Relaxed structures from a DFT study of Ca on Nb's site in LiNbO3 (R3c)

They can include metastable forms and reference structures, such as a clean host or a free molecule. Learned potentials proposed many of the starting structures, and made any amorphous part.

A periodic cell (CaLi16Nb15O48, charge -1, net moment 2 μB), relaxed in DD-RSH-CAM with forces of up to 0.11 eV/Å left:
80
Lattice="-5.1376 -8.8986 0 -10.2753 0 0 -5.1376 -2.9662 -9.2559" pbc="T T T"
Li -10.312 -2.982 -9.253
Li -12.837 -7.431 -9.248
Nb -15.38 -5.966 -8.572
Nb -10.268 -5.949 -8.562
Nb -12.881 -10.382 -8.539
Nb -17.991 -10.34 -8.54
O -9.343 -10.413 -7.809
O -14.656 -4.499 -7.825
O -6.879 -2.87 -7.799
O -14.53 -10.602 -7.666
O -17.335 -8.818 -7.666
O -14.395 -7.266 -7.672
O -9.253 -7.195 -7.652
O -11.908 -6.206 -7.708
O -6.748 -6.134 -7.669
O -9.728 -4.398 -7.674
O -12.233 -8.885 -7.63
O -11.901 -2.767 -7.616
Li -12.809 -4.527 -7.059
Li -15.391 -8.887 -6.972
Li -7.798 -4.475 -7.032
Li -10.305 -8.891 -6.909
Ca -5.162 -2.933 -6.384
Nb -12.83 -7.39 -6.223
Nb -7.672 -7.404 -6.244
Nb -10.282 -2.953 -6.229
O -13.457 -5.845 -5.394
O -8.269 -5.844 -5.371
O -8.667 -3.206 -5.365
O -16.009 -10.324 -5.339
O -10.986 -10.079 -5.254
O -13.848 -8.683 -5.326
O -8.687 -8.636 -5.334
O -16.342 -7.647 -5.343
O -11.23 -7.522 -5.333
O -11.323 -4.232 -5.34
O -6.183 -4.581 -5.222
O -13.501 -3.013 -5.212
Li -12.824 -10.361 -4.641
Li -7.639 -10.23 -4.578
Li -15.311 -6.026 -4.603
Li -10.261 -6.013 -4.556
Nb -10.329 -8.978 -3.95
Nb -15.391 -8.908 -3.929
Nb -12.788 -4.466 -3.853
Nb -7.766 -4.491 -3.845
O -6.75 -9.163 -3.06
O -14.828 -7.351 -3.053
O -9.677 -7.315 -3.058
O -4.224 -4.643 -3.121
O -7.066 -2.944 -3.092
O -4.1 -1.318 -3.055
O -11.859 -5.812 -3.014
O -9.413 -4.663 -3.046
O -9.245 -1.28 -3.044
O -11.903 -9.095 -2.939
O -6.797 -5.758 -2.904
O -12.184 -3.006 -2.903
Li -12.843 -7.429 -2.277
Li -7.786 -7.449 -2.337
Li -5.128 -2.979 -2.307
Li -10.291 -3.019 -2.228
Nb -10.267 -6.009 -1.619
Nb -5.153 -5.955 -1.596
Nb -7.707 -1.468 -1.601
Nb -2.57 -1.472 -1.597
O -8.356 -8.842 -0.788
O -13.76 -6.14 -0.799
O -10.876 -4.441 -0.754
O -8.711 -2.823 -0.805
O -13.47 -8.877 -0.711
O -11.281 -7.262 -0.712
O -6.123 -7.226 -0.697
O -8.648 -6.167 -0.725
O -5.726 -4.407 -0.73
O -3.589 -2.761 -0.706
O -11.226 -1.7 -0.732
O -6.092 -1.729 -0.721
Li -12.782 -4.42 -0.038
Li -10.283 -0.038 -0.011

A periodic cell (CaLi16Nb15O48, charge -2, net moment 1 μB), relaxed in DD-RSH-CAM with forces of up to 0.19 eV/Å left:
80
Lattice="-5.1376 -8.8986 0 -10.2753 0 0 -5.1376 -2.9662 -9.2559" pbc="T T T"
Li -17.969 -7.403 -9.251
Li -10.274 -11.823 -9.219
Nb -12.891 -10.398 -8.572
Nb -17.946 -10.346 -8.573
Nb -15.393 -5.969 -8.541
Nb -10.274 -5.921 -8.547
O -9.305 -10.455 -7.827
O -14.639 -4.524 -7.81
O -6.836 -2.846 -7.829
O -14.513 -10.604 -7.68
O -12.221 -8.888 -7.672
O -17.327 -8.838 -7.672
O -14.398 -7.285 -7.666
O -9.241 -7.22 -7.687
O -11.876 -6.195 -7.652
O -9.657 -4.416 -7.672
O -11.832 -2.775 -7.665
O -6.745 -6.159 -7.634
Li -15.436 -8.924 -6.971
Li -10.27 -8.89 -7.019
Li -7.649 -4.453 -6.92
Li -12.828 -4.41 -6.914
Ca -5.108 -3.007 -6.347
Nb -12.854 -7.446 -6.243
Nb -7.749 -7.423 -6.22
Nb -10.278 -2.984 -6.227
O -8.74 -8.762 -5.382
O -13.883 -8.725 -5.352
O -11.226 -7.734 -5.362
O -11.19 -4.316 -5.355
O -16.037 -10.361 -5.339
O -11.179 -10.171 -5.251
O -16.39 -7.663 -5.324
O -13.439 -5.951 -5.347
O -8.42 -5.979 -5.325
O -6.311 -4.498 -5.264
O -13.502 -3.241 -5.259
O -8.66 -3.178 -5.346
Li -12.837 -1.506 -4.676
Li -5.177 -5.949 -4.632
Li -7.868 -1.485 -4.587
Li -10.25 -5.831 -4.534
Nb -7.591 -4.441 -3.952
Nb -15.432 -8.888 -3.93
Nb -12.878 -4.363 -3.948
Nb -10.28 -8.852 -3.85
O -11.772 -5.765 -3.069
O -7.053 -2.89 -3.052
O -9.246 -1.278 -3.058
O -4.168 -1.334 -3.092
O -6.765 -9.151 -3.042
O -14.817 -7.382 -3.047
O -9.597 -7.367 -3.033
O -9.344 -4.696 -3.043
O -4.208 -4.683 -3.045
O -11.869 -9.056 -2.926
O -6.723 -5.757 -2.942
O -12.184 -2.947 -2.941
Li -10.222 -3.008 -2.362
Li -7.728 -7.361 -2.256
Li -12.782 -7.33 -2.306
Li -5.135 -2.967 -2.289
Nb -10.292 -5.853 -1.68
Nb -5.134 -5.934 -1.601
Nb -7.719 -1.481 -1.594
Nb -2.546 -1.49 -1.602
O -8.369 -8.848 -0.806
O -11.288 -7.196 -0.761
O -13.755 -6.131 -0.786
O -8.714 -2.821 -0.792
O -13.464 -8.88 -0.725
O -6.132 -7.226 -0.737
O -8.665 -6.162 -0.749
O -10.905 -4.382 -0.731
O -5.739 -4.41 -0.713
O -3.592 -2.763 -0.728
O -11.242 -1.688 -0.698
O -6.096 -1.728 -0.698
Li -10.309 -8.852 -0.022
Li -7.702 -4.521 -0.05

A periodic cell (CaLi16Nb15O48, charge -1), relaxed in DD-RSH-CAM:
80
Lattice="-5.1376 -8.8986 0 -10.2753 0 0 -5.1376 -2.9662 -9.2559" pbc="T T T"
Li -17.963 -7.412 -9.25
Li -12.826 -7.39 -9.244
Nb -17.729 -10.319 -8.655
Nb -15.446 -5.993 -8.581
Nb -12.851 -10.357 -8.507
Nb -10.259 -5.944 -8.523
O -14.79 -4.501 -7.854
O -11.622 -2.787 -7.803
O -6.823 -2.849 -7.816
O -17.269 -8.835 -7.681
O -14.412 -7.251 -7.664
O -9.286 -7.27 -7.654
O -6.813 -6.174 -7.676
O -11.917 -6.138 -7.689
O -14.443 -10.564 -7.61
O -12.207 -8.833 -7.6
O -9.627 -4.459 -7.631
O -19.132 -10.748 -7.254
Li -12.921 -4.283 -7.106
Li -7.726 -4.499 -6.953
Li -15.375 -8.864 -6.913
Li -10.321 -8.856 -6.754
Nb -7.737 -7.39 -6.206
Nb -12.848 -7.34 -6.239
Nb -10.289 -2.965 -6.222
Ca -5.31 -3.029 -6.224
O -13.481 -2.532 -6.094
O -13.514 -5.733 -5.401
O -15.963 -10.314 -5.345
O -11.063 -10.038 -5.257
O -8.746 -8.66 -5.327
O -13.865 -8.599 -5.316
O -16.389 -7.641 -5.309
O -11.282 -7.465 -5.304
O -8.435 -5.948 -5.327
O -11.339 -4.218 -5.319
O -8.671 -3.206 -5.343
O -6.318 -4.597 -5.197
Li -17.948 -10.263 -4.732
Li -12.888 -10.329 -4.62
Li -15.417 -5.98 -4.619
Li -10.201 -5.958 -4.608
Nb -10.374 -8.976 -3.928
Nb -15.422 -8.888 -3.911
Nb -12.802 -4.588 -3.86
Nb -7.615 -4.47 -3.932
O -6.781 -9.137 -3.063
O -9.422 -4.71 -3.063
O -4.214 -4.67 -3.07
O -12.32 -2.941 -3.141
O -14.808 -7.36 -3.015
O -9.693 -7.336 -3.034
O -7.086 -2.932 -3.033
O -9.272 -1.269 -3.028
O -4.18 -1.332 -3.041
O -11.94 -9.087 -2.909
O -11.924 -5.833 -2.947
O -6.769 -5.782 -2.861
Li -7.768 -7.482 -2.369
Li -12.879 -7.484 -2.293
Li -10.297 -2.983 -2.342
Li -5.152 -2.999 -2.282
Nb -10.125 -5.909 -1.695
Nb -5.176 -5.975 -1.571
Nb -7.716 -1.493 -1.567
Nb -2.623 -1.489 -1.639
O -8.346 -8.859 -0.786
O -10.913 -4.462 -0.771
O -8.726 -2.839 -0.783
O -11.265 -1.779 -0.814
O -11.21 -7.254 -0.729
O -8.591 -6.145 -0.709
O -5.726 -4.439 -0.7
O -3.605 -2.788 -0.725
O -6.089 -1.754 -0.704
O -13.467 -8.902 -0.648
O -6.085 -7.262 -0.649
O -13.791 -6.235 -0.638
Li -10.341 -0.177 -0.018
Li -5.119 -0.036 -0.044

A periodic cell (CaLi16Nb15O48, charge -1, net moment 2 μB), relaxed in HSE06 with forces of up to 0.23 eV/Å left:
80
Lattice="-5.1376 -8.8986 0 -10.2753 0 0 -5.1376 -2.9662 -9.2559" pbc="T T T"
Li -12.837 -7.43 -9.24
Li -10.31 -2.98 -9.245
Nb -15.378 -5.961 -8.569
Nb -10.27 -5.948 -8.56
Nb -12.877 -10.381 -8.539
Nb -17.996 -10.347 -8.538
O -9.36 -10.407 -7.802
O -14.641 -4.492 -7.821
O -6.88 -2.886 -7.796
O -14.538 -10.585 -7.67
O -17.316 -8.818 -7.671
O -14.401 -7.283 -7.672
O -9.26 -7.215 -7.651
O -11.922 -6.185 -7.707
O -6.762 -6.118 -7.675
O -9.704 -4.394 -7.673
O -12.212 -8.878 -7.635
O -11.904 -2.787 -7.62
Li -12.812 -4.524 -7.051
Li -15.391 -8.887 -6.965
Li -7.797 -4.473 -7.027
Li -10.305 -8.892 -6.902
Ca -5.161 -2.951 -6.361
Nb -12.827 -7.391 -6.223
Nb -7.663 -7.406 -6.25
Nb -10.281 -2.946 -6.235
O -13.477 -5.845 -5.395
O -8.287 -5.838 -5.371
O -8.655 -3.19 -5.366
O -16.027 -10.316 -5.341
O -11.008 -10.086 -5.27
O -13.84 -8.702 -5.33
O -8.681 -8.656 -5.337
O -16.326 -7.634 -5.343
O -11.213 -7.509 -5.337
O -11.318 -4.25 -5.34
O -6.185 -4.603 -5.229
O -13.488 -3.002 -5.223
Li -12.825 -10.363 -4.632
Li -7.64 -10.231 -4.574
Li -15.312 -6.025 -4.598
Li -10.26 -6.009 -4.55
Nb -10.336 -8.982 -3.952
Nb -15.389 -8.907 -3.925
Nb -12.804 -4.459 -3.861
Nb -7.751 -4.482 -3.846
O -6.765 -9.147 -3.061
O -14.807 -7.346 -3.056
O -9.655 -7.313 -3.063
O -9.42 -4.646 -3.056
O -4.245 -4.628 -3.125
O -7.044 -2.934 -3.092
O -4.103 -1.341 -3.06
O -11.872 -5.821 -3.021
O -9.253 -1.302 -3.045
O -11.921 -9.078 -2.941
O -6.802 -5.777 -2.905
O -12.166 -3.004 -2.908
Li -12.844 -7.424 -2.27
Li -7.785 -7.448 -2.327
Li -5.129 -2.978 -2.3
Li -10.289 -3.021 -2.223
Nb -10.266 -6.01 -1.625
Nb -5.15 -5.958 -1.598
Nb -7.71 -1.468 -1.601
Nb -2.567 -1.472 -1.596
O -8.377 -8.837 -0.787
O -13.746 -6.123 -0.796
O -10.893 -4.438 -0.754
O -8.704 -2.843 -0.805
O -13.49 -8.872 -0.716
O -11.28 -7.277 -0.712
O -6.117 -7.245 -0.7
O -8.633 -6.152 -0.725
O -5.745 -4.405 -0.732
O -3.583 -2.782 -0.707
O -11.212 -1.688 -0.734
O -6.078 -1.712 -0.722
Li -12.782 -4.422 -0.03
Li -10.282 -0.038 -0.005

A periodic cell (CaLi16Nb15O48, charge -2, net moment 1 μB), relaxed in HSE06 with forces of up to 0.11 eV/Å left:
80
Lattice="-5.1376 -8.8986 0 -10.2753 0 0 -5.1376 -2.9662 -9.2559" pbc="T T T"
Li -10.271 -11.828 -9.204
Li -17.971 -7.403 -9.249
Nb -17.945 -10.352 -8.568
Nb -12.88 -10.398 -8.563
Nb -15.395 -5.952 -8.533
Nb -10.275 -5.911 -8.549
O -9.32 -10.445 -7.815
O -14.628 -4.507 -7.782
O -6.83 -2.865 -7.81
O -14.516 -10.588 -7.674
O -12.19 -8.884 -7.663
O -17.311 -8.838 -7.669
O -14.399 -7.299 -7.668
O -9.248 -7.239 -7.693
O -11.889 -6.176 -7.651
O -9.628 -4.411 -7.672
O -11.832 -2.798 -7.669
O -6.762 -6.148 -7.635
Li -10.235 -8.861 -7.08
Li -15.428 -8.92 -6.966
Li -7.651 -4.451 -6.917
Li -12.825 -4.417 -6.905
Ca -5.11 -2.978 -6.312
Nb -12.86 -7.44 -6.243
Nb -7.747 -7.421 -6.217
Nb -10.281 -2.985 -6.225
O -8.742 -8.779 -5.389
O -13.882 -8.735 -5.353
O -11.187 -4.341 -5.358
O -16.049 -10.356 -5.335
O -11.213 -7.702 -5.347
O -16.376 -7.647 -5.322
O -8.438 -5.97 -5.328
O -13.464 -5.945 -5.348
O -6.298 -4.513 -5.28
O -13.485 -3.219 -5.267
O -8.648 -3.168 -5.346
O -11.21 -10.148 -5.23
Li -12.843 -1.502 -4.66
Li -5.165 -5.943 -4.624
Li -7.873 -1.492 -4.588
Li -10.275 -5.867 -4.549
Nb -7.59 -4.445 -3.959
Nb -15.435 -8.882 -3.925
Nb -12.874 -4.362 -3.946
Nb -10.279 -8.86 -3.85
O -11.783 -5.778 -3.077
O -7.035 -2.882 -3.059
O -4.162 -1.358 -3.089
O -9.253 -1.293 -3.053
O -6.783 -9.132 -3.039
O -14.792 -7.376 -3.047
O -9.573 -7.37 -3.031
O -9.348 -4.68 -3.047
O -4.221 -4.665 -3.044
O -11.878 -9.033 -2.907
O -6.729 -5.775 -2.943
O -12.158 -2.944 -2.936
Li -12.779 -7.326 -2.291
Li -10.219 -3.007 -2.34
Li -5.133 -2.966 -2.291
Li -7.724 -7.369 -2.243
Nb -10.283 -5.856 -1.681
Nb -5.137 -5.932 -1.601
Nb -7.718 -1.474 -1.595
Nb -2.544 -1.486 -1.597
O -8.386 -8.849 -0.795
O -11.284 -7.213 -0.762
O -13.744 -6.116 -0.779
O -8.709 -2.833 -0.784
O -13.492 -8.876 -0.718
O -6.127 -7.247 -0.732
O -8.651 -6.149 -0.741
O -10.921 -4.379 -0.731
O -5.763 -4.407 -0.711
O -3.586 -2.786 -0.73
O -11.223 -1.669 -0.689
O -6.08 -1.71 -0.699
Li -10.301 -8.843 -0.023
Li -7.707 -4.5 -0.037

A periodic cell (CaLi16Nb15O48, charge -2, net moment 1 μB), relaxed in DD-RSH-CAM with forces of up to 0.15 eV/Å left:
80
Lattice="-5.1376 -8.8986 0 -10.2753 0 0 -5.1376 -2.9662 -9.2559" pbc="T T T"
Li -10.269 -11.826 -9.215
Nb -12.886 -10.394 -8.566
Nb -17.942 -10.344 -8.571
Nb -15.394 -5.965 -8.542
Nb -10.273 -5.917 -8.544
O -9.307 -10.452 -7.824
O -14.636 -4.52 -7.803
O -6.83 -2.848 -7.825
O -14.509 -10.6 -7.675
O -12.212 -8.89 -7.658
O -17.325 -8.838 -7.669
O -14.392 -7.285 -7.664
O -9.243 -7.222 -7.686
O -9.652 -4.415 -7.666
O -11.828 -2.774 -7.664
O -11.875 -6.192 -7.646
O -6.743 -6.159 -7.63
Li -10.241 -8.872 -7.072
Li -15.427 -8.921 -6.971
Li -12.827 -4.411 -6.91
Li -7.648 -4.448 -6.919
Ca -5.105 -3 -6.339
Nb -12.854 -7.439 -6.236
Nb -7.747 -7.422 -6.217
Nb -10.278 -2.981 -6.221
O -8.744 -8.761 -5.382
O -11.19 -4.317 -5.353
O -16.033 -10.358 -5.333
O -13.882 -8.719 -5.348
O -16.389 -7.661 -5.319
O -11.225 -7.71 -5.346
O -8.421 -5.979 -5.322
O -13.449 -5.947 -5.346
O -6.31 -4.498 -5.263
O -13.497 -3.235 -5.253
O -8.659 -3.175 -5.343
O -11.189 -10.185 -5.225
Li -12.841 -1.505 -4.668
Li -10.273 -5.859 -4.555
Li -5.169 -5.941 -4.631
Li -7.873 -1.493 -4.589
Nb -7.594 -4.442 -3.951
Nb -15.432 -8.885 -3.924
Nb -10.281 -8.851 -3.853
Nb -12.875 -4.36 -3.941
O -11.772 -5.764 -3.072
O -7.056 -2.888 -3.051
O -9.248 -1.275 -3.051
O -4.163 -1.331 -3.086
O -6.767 -9.148 -3.036
O -14.816 -7.378 -3.045
O -9.593 -7.368 -3.03
O -9.343 -4.691 -3.039
O -4.209 -4.677 -3.04
O -11.866 -9.05 -2.914
O -6.723 -5.754 -2.935
O -12.182 -2.945 -2.932
Li -10.224 -3.006 -2.351
Li -7.723 -7.366 -2.255
Li -12.78 -7.327 -2.303
Li -5.134 -2.964 -2.295
Nb -10.285 -5.852 -1.683
Nb -5.134 -5.929 -1.598
Nb -7.718 -1.479 -1.594
Nb -2.544 -1.487 -1.595
O -8.369 -8.847 -0.799
O -11.289 -7.195 -0.762
O -13.752 -6.129 -0.783
O -8.713 -2.821 -0.788
O -13.464 -8.881 -0.718
O -6.134 -7.221 -0.731
O -8.664 -6.161 -0.743
O -10.904 -4.382 -0.73
O -5.739 -4.409 -0.708
O -3.591 -2.763 -0.723
O -11.239 -1.686 -0.69
O -6.094 -1.727 -0.693
Li -10.304 -8.844 -0.029
Li -7.703 -4.507 -0.042
Li -12.831 -4.435 0

A periodic cell (CaLi16Nb15O48, charge +3), relaxed in HSE06 with forces of up to 0.10 eV/Å left:
80
Lattice="-5.1376 -8.8986 0 -10.2753 0 0 -5.1376 -2.9662 -9.2559" pbc="T T T"
Nb -18.06 -10.489 -8.599
Nb -12.882 -10.377 -8.554
Nb -15.336 -5.926 -8.596
Nb -10.288 -5.898 -8.557
O -6.758 -6.202 -7.767
O -6.899 -2.944 -7.85
O -14.569 -10.604 -7.681
O -9.401 -10.483 -7.736
O -17.245 -8.902 -7.673
O -14.401 -7.348 -7.677
O -11.943 -6.19 -7.692
O -14.599 -4.506 -7.725
O -9.238 -7.186 -7.633
O -9.678 -4.388 -7.624
O -11.913 -2.833 -7.641
O -12.161 -8.953 -7.535
Li -10.244 -8.788 -7.303
Li -7.78 -4.54 -7.249
Li -15.36 -8.983 -6.964
Li -12.748 -4.516 -7.026
Nb -7.563 -7.577 -6.467
Ca -5.31 -3.088 -6.379
Nb -12.972 -7.375 -6.286
Nb -10.274 -2.921 -6.23
O -7.882 -5.63 -5.527
O -6.633 -4.872 -5.457
O -16.062 -10.277 -5.364
O -8.783 -8.684 -5.416
O -11.189 -7.512 -5.362
O -13.548 -5.829 -5.384
O -13.832 -8.73 -5.303
O -16.333 -7.642 -5.341
O -11.445 -4.206 -5.35
O -8.681 -3.13 -5.269
O -3.546 -2.792 -4.96
Li -17.85 -10.136 -4.699
Li -10.483 -5.707 -4.582
Li -5.17 -6.024 -4.548
Li -7.959 -1.464 -4.485
O -4.629 -2.297 -4.182
Nb -10.283 -8.526 -4.033
Nb -15.423 -8.88 -3.901
Nb -12.831 -4.469 -3.841
Nb -7.774 -4.425 -3.765
O -11.848 -9.143 -3.171
O -4.162 -1.333 -3.24
O -6.836 -9.14 -3.069
O -9.497 -4.659 -3.093
O -4.287 -4.689 -3.082
O -7.007 -2.868 -3.073
O -14.788 -7.35 -3.017
O -9.515 -7.243 -3.037
O -11.858 -5.852 -3.045
O -9.272 -1.326 -3.034
O -6.799 -5.763 -2.926
O -12.188 -2.985 -2.891
Li -12.86 -7.42 -2.327
Li -10.278 -2.97 -2.34
Li -7.651 -7.431 -2.244
Li -5.164 -3.079 -2.223
Nb -5.125 -5.934 -1.577
Nb -7.681 -1.481 -1.636
Nb -2.493 -1.48 -1.567
Nb -10.304 -5.915 -1.53
O -8.441 -8.836 -0.862
O -13.516 -8.826 -0.784
O -11.286 -7.296 -0.754
O -10.957 -4.365 -0.761
O -8.668 -2.856 -0.795
O -6.164 -7.256 -0.717
O -13.741 -6.082 -0.718
O -8.635 -6.086 -0.688
O -5.782 -4.38 -0.711
O -3.597 -2.777 -0.733
O -6.055 -1.651 -0.722
O -11.15 -1.635 -0.686
Li -12.835 -4.382 -0.15
Li -10.275 -8.867 -0.026
Li -5.195 -8.848 -0.027
Li -7.653 -4.453 -0.04

A periodic cell (CaLi16Nb15O48, charge +2, atomic moments summing to 0.9 μB), relaxed in HSE06 with forces of up to 0.28 eV/Å left:
80
Lattice="-5.1376 -8.8986 0 -10.2753 0 0 -5.1376 -2.9662 -9.2559" pbc="T T T"
Li -15.429 -11.831 -9.237
Nb -18.067 -10.469 -8.589
Nb -15.328 -5.965 -8.621
Nb -10.29 -5.887 -8.561
Nb -12.916 -10.357 -8.547
O -7.008 -2.974 -7.881
O -6.737 -6.201 -7.759
O -14.547 -4.517 -7.829
O -9.398 -10.415 -7.728
O -17.237 -8.886 -7.674
O -14.37 -7.332 -7.693
O -11.929 -6.191 -7.666
O -14.593 -10.565 -7.647
O -9.228 -7.145 -7.587
O -9.708 -4.364 -7.625
O -11.936 -2.822 -7.621
O -12.148 -8.945 -7.543
Li -7.827 -4.584 -7.265
Li -10.253 -8.743 -7.143
Li -15.332 -8.926 -6.951
Li -12.758 -4.534 -7.029
Ca -5.347 -3.121 -6.595
Nb -7.566 -7.588 -6.44
Nb -12.886 -7.405 -6.236
Nb -10.297 -2.906 -6.205
O -7.867 -5.632 -5.525
O -6.62 -4.847 -5.452
O -8.746 -8.702 -5.386
O -13.526 -5.851 -5.366
O -16.133 -10.304 -5.32
O -13.86 -8.751 -5.336
O -16.31 -7.62 -5.349
O -11.188 -7.64 -5.346
O -11.402 -4.25 -5.335
O -8.69 -3.105 -5.264
O -3.638 -3.002 -5.088
Li -15.409 -6.006 -4.559
Li -10.47 -5.839 -4.563
Li -7.661 -10.22 -4.534
O -4.784 -2.666 -4.497
Li -7.932 -1.439 -4.488
Nb -15.423 -8.863 -3.907
Nb -10.181 -8.671 -3.877
Nb -12.796 -4.502 -3.834
Nb -7.774 -4.393 -3.768
O -11.876 -9.122 -3.139
O -4.236 -4.713 -3.05
O -9.495 -4.633 -3.098
O -6.991 -2.842 -3.079
O -6.789 -9.079 -3.019
O -14.783 -7.343 -3.009
O -9.504 -7.203 -3.047
O -11.844 -5.888 -3.03
O -12.251 -2.934 -2.973
O -9.269 -1.308 -3.036
O -4.097 -1.133 -2.983
O -6.789 -5.725 -2.918
Li -5.058 -2.945 -2.439
Li -12.86 -7.444 -2.334
Li -10.334 -2.914 -2.34
Li -7.636 -7.384 -2.233
Nb -5.121 -5.905 -1.56
Nb -7.68 -1.48 -1.635
Nb -2.575 -1.41 -1.562
Nb -10.292 -5.924 -1.537
O -13.516 -8.808 -0.787
O -8.448 -8.762 -0.797
O -10.973 -4.369 -0.789
O -8.659 -2.878 -0.843
O -11.262 -7.291 -0.728
O -6.156 -7.242 -0.717
O -13.729 -6.064 -0.711
O -8.626 -6.058 -0.685
O -5.781 -4.367 -0.688
O -3.586 -2.761 -0.697
O -11.167 -1.656 -0.75
O -6.072 -1.628 -0.688
Li -15.458 -8.875 -0.262
Li -12.83 -4.363 -0.133
Li -7.651 -4.441 0

A periodic cell (CaLi16Nb15O48, charge +1), relaxed in HSE06 with forces of up to 0.11 eV/Å left:
80
Lattice="-5.1376 -8.8986 0 -10.2753 0 0 -5.1376 -2.9662 -9.2559" pbc="T T T"
Nb -17.954 -10.358 -8.616
Nb -10.275 -5.888 -8.59
Nb -12.866 -10.392 -8.532
Nb -15.398 -5.9 -8.529
O -9.371 -10.494 -7.888
O -9.245 -7.246 -7.761
O -6.922 -2.933 -7.771
O -14.58 -10.568 -7.694
O -17.33 -8.848 -7.659
O -14.425 -7.328 -7.659
O -11.94 -6.204 -7.718
O -14.579 -4.503 -7.708
O -11.888 -2.844 -7.7
O -6.793 -6.126 -7.614
O -9.66 -4.411 -7.632
O -12.128 -8.967 -7.504
Li -10.186 -8.835 -7.381
Li -12.735 -4.512 -7.073
Li -15.473 -8.921 -6.984
Li -7.739 -4.463 -6.9
Ca -5.197 -2.954 -6.404
Nb -12.958 -7.378 -6.289
Nb -7.741 -7.38 -6.295
Nb -10.322 -2.906 -6.283
O -8.897 -8.818 -5.489
O -16.087 -10.27 -5.386
O -13.536 -5.845 -5.379
O -11.474 -4.194 -5.382
O -13.854 -8.738 -5.323
O -16.423 -7.629 -5.312
O -11.22 -7.46 -5.334
O -8.522 -5.973 -5.346
O -6.337 -4.486 -5.307
O -8.738 -3.178 -5.324
O -3.526 -2.795 -4.889
Li -7.6 -10.096 -4.729
Li -10.317 -5.657 -4.683
Li -5.177 -5.895 -4.631
Li -7.982 -1.537 -4.487
Nb -10.294 -8.534 -4.055
O -4.605 -2.321 -4.094
Nb -7.637 -4.522 -3.977
Nb -15.424 -8.872 -3.924
Nb -12.795 -4.488 -3.831
O -11.852 -9.222 -3.245
O -4.122 -1.307 -3.216
O -6.829 -9.151 -3.06
O -9.457 -4.716 -3.069
O -4.237 -4.708 -3.06
O -9.3 -1.34 -3.054
O -14.757 -7.381 -3.029
O -11.837 -5.872 -3.049
O -6.748 -5.848 -2.968
O -7.107 -2.945 -3.049
O -9.508 -7.367 -2.948
O -12.131 -3.01 -2.865
Li -10.194 -3.016 -2.387
Li -12.826 -7.431 -2.284
Li -5.227 -3.122 -2.264
Li -7.648 -7.444 -2.228
Nb -7.702 -1.518 -1.651
Nb -5.145 -5.951 -1.61
Nb -10.23 -5.826 -1.58
Nb -2.475 -1.491 -1.561
O -8.414 -8.854 -0.824
O -13.454 -8.834 -0.848
O -11.266 -7.249 -0.795
O -13.735 -6.09 -0.78
O -8.706 -2.835 -0.751
O -3.587 -2.798 -0.761
O -6.036 -1.679 -0.762
O -6.153 -7.279 -0.704
O -8.605 -6.074 -0.67
O -10.963 -4.359 -0.691
O -5.802 -4.401 -0.748
O -11.151 -1.612 -0.637
Li -15.332 -8.815 -0.062
Li -10.294 -8.845 -0.108
Li -7.672 -4.413 -0.08
Li -2.594 -4.436 -0.04

A periodic cell (CaLi16Nb15O48, atomic moments summing to 0.8 μB), relaxed in HSE06 with forces of up to 0.36 eV/Å left:
80
Lattice="-5.1376 -8.8986 0 -10.2753 0 0 -5.1376 -2.9662 -9.2559" pbc="T T T"
Li -17.964 -7.417 -9.24
Li -12.809 -7.392 -9.221
Nb -17.629 -10.333 -8.766
Nb -15.435 -5.967 -8.571
Nb -12.845 -10.361 -8.512
Nb -10.245 -5.964 -8.532
O -14.734 -4.464 -7.794
O -11.691 -2.862 -7.784
O -6.828 -2.894 -7.789
O -17.273 -8.868 -7.672
O -14.432 -7.292 -7.656
O -9.305 -7.34 -7.653
O -6.847 -6.16 -7.693
O -11.945 -6.126 -7.7
O -14.496 -10.542 -7.626
O -12.179 -8.82 -7.603
O -9.587 -4.444 -7.638
O -8.91 -10.716 -7.192
Li -12.827 -4.442 -7.187
Li -7.727 -4.508 -6.96
Li -15.392 -8.872 -6.887
Li -10.383 -8.785 -6.736
Nb -7.734 -7.387 -6.209
Nb -12.863 -7.344 -6.242
Ca -5.385 -3.057 -6.161
Nb -10.271 -2.962 -6.23
O -13.52 -2.346 -6.102
O -13.554 -5.712 -5.414
O -11.38 -4.24 -5.352
O -16.015 -10.311 -5.333
O -11.083 -10.036 -5.287
O -13.848 -8.664 -5.312
O -8.721 -8.706 -5.308
O -16.35 -7.626 -5.318
O -11.254 -7.447 -5.301
O -8.497 -5.933 -5.331
O -8.622 -3.171 -5.346
O -6.315 -4.699 -5.242
Li -12.885 -10.337 -4.609
Li -15.389 -6.007 -4.611
Li -10.243 -5.942 -4.615
Li -7.606 -10.19 -4.547
Nb -10.367 -8.964 -3.929
Nb -15.406 -8.887 -3.911
Nb -12.798 -4.586 -3.855
Nb -7.607 -4.491 -3.938
O -12.266 -2.909 -3.155
O -9.645 -7.313 -3.054
O -9.457 -4.625 -3.095
O -4.252 -4.617 -3.089
O -6.801 -9.1 -3.043
O -14.748 -7.331 -3.034
O -7.032 -2.922 -3.047
O -4.17 -1.373 -3.045
O -9.279 -1.315 -3.011
O -11.973 -9.057 -2.912
O -11.92 -5.875 -2.939
O -6.783 -5.837 -2.859
Li -12.9 -7.468 -2.35
Li -7.768 -7.495 -2.35
Li -5.149 -2.993 -2.276
Li -10.308 -2.94 -2.346
Nb -10.077 -5.848 -1.726
Nb -5.167 -5.973 -1.576
Nb -7.712 -1.499 -1.574
Nb -2.614 -1.496 -1.63
O -8.367 -8.842 -0.77
O -11.107 -7.33 -0.759
O -10.963 -4.472 -0.755
O -8.709 -2.877 -0.763
O -11.213 -1.756 -0.805
O -13.737 -6.202 -0.665
O -8.531 -6.097 -0.72
O -5.769 -4.421 -0.708
O -3.578 -2.847 -0.718
O -6.049 -1.722 -0.71
O -13.508 -8.88 -0.609
O -6.049 -7.306 -0.625
Li -10.341 -0.16 -0.005
Li -5.062 -0.096 -0.012
